DFT results

| compound | space group | functional | modulus of rigidity (Hill average) [GPa] | VRH Young's modulus [GPa] | c11 [GPa] | c12 [GPa] | c13 [GPa] | c33 [GPa] | lab value |
|---|---|---|---|---|---|---|---|---|---|
| Hf1 N2 Ti1 | P-6m2, No. 187 | MACE-MPA-0 (machine-learned potential) | 159.8 | 398.3 | 503.2 | 156.6 | 118.5 | 559.2 | - |
| scheelite-type PbMoO4 | - | PET-OMAD-S (machine-learned potential) | 24.66 | 66.18 | 107.0 | 66.93 | 49.91 | 88.76 | shear modulus 25 GPa (wulfenite, single crystal, 298 K, isotropic average), Young's modulus 66 GPa, C11 108 GPa (experiment of Gabrielyan 1975), C12 68 GPa (wulfenite, 298 K), C13 52 GPa (single crystal), C33 95.2 GPa (experiment of Gabrielyan 1975) |